Simulation summary

crystal & space group & system & method & remark & result & experiment \\
\hline
Cr$_2$Pd$_3$Pt$_5$ & Pm, #6 & magnetic ordering: ferromagnetic & LDA & - & net spin moment 0.40 Bohr magnetons per atom & - \\
HfZrV$_2$Se$_8$ & P2/m, #10 & external pressure of 1 GPa & r2SCAN+D3(BJ) & - & theoretical VBM–CBM gap 0.00 eV & - \\
Zr$_4$MoN$_4$ & I4/m, #87 & - & PBEsol & - & ΔH$_f$ -1.63 eV/atom & - \\
YScTi4Co2 & Pm & at 2.5 GPa & LDA & doubtful: the average over energy may be far from the value at the Fermi level itself, and can even change the other way & electronic density of states near the Fermi level (within about 0.2 eV) 1.282 states/eV per atom & - \\
Eu2H3Cl & P-3m1 & +2.4% biaxial strain in the (0001) plane, other dimensions held & HSE06 & doubtful: the result may have an error that comes from the set-up or the analysis & strain-induced change in total energy 3.137 meV/atom & - \\
TiNb$_2$Ge & Cmcm, #63 & - & r2SCAN & - & electronic density of states near the Fermi level (within about 0.2 eV) 0.701 states/eV per atom; Hill-averaged shear modulus G$_H$ 52.04 GPa; Young's modulus (Voigt–Reuss–Hill average) 141.2 GPa; ν$_{VRH}$ 0.357; longitudinal wave speed c$_L$ in a polycrystal 5.542 km s⁻¹; polycrystalline shear wave velocity 2.613 km s⁻¹ & - \\
CaAuP & I-4m2, #119 & - & PBEsol & - & crystal density 7.148 g/cm³; mean nearest-neighbour distance 2.602 Å; a-axis length 4.117 Å; lattice parameter c 14.69 Å; average nearest-neighbor distance at the 12-coordinate Ca site 3.173 Å & - \\
BaSrAgBi & F-43m & +1% biaxial strain in the (111) plane & r2SCAN0 & - & strain-induced change in total energy 0.882 meV/atom; average in-plane stress (tensile positive) 0.581 GPa & - \\
Ba3Au2Zn2P4 & P-3m1 & -1% biaxial strain in the (0001) plane & r2SCAN & - & a-axis length 4.276 Å; lattice parameter c 16.68 Å; crystal density 6.666 g/cm³; mean nearest-neighbour distance 2.692 Å; smallest first-neighbour distance of barium 3.232 Å; longest Ba bond length in the first coordination shell 3.685 Å & - \\
β-tungsten & - & under uniaxial strain of -2% in the [111] direction & r2SCAN & - & mean atomic volume 16.1 Å^3/atom & unstrained W (Pm-3n): volume 16.42 Å³/atom (diffraction) \\
scheelite yttrium niobate & - & external pressure of 8 GPa & r2SCAN & - & mean atomic volume 11.7 Å^3/atom & YNbO4 (C2/c) at ambient pressure: volume 12.36 Å³/atom (diffraction) \\
kesterite copper zinc silicon sulfide & I-4, #82 & - & HSE06 & - & θ$_D$ from elastic constants 381.6 K & - \\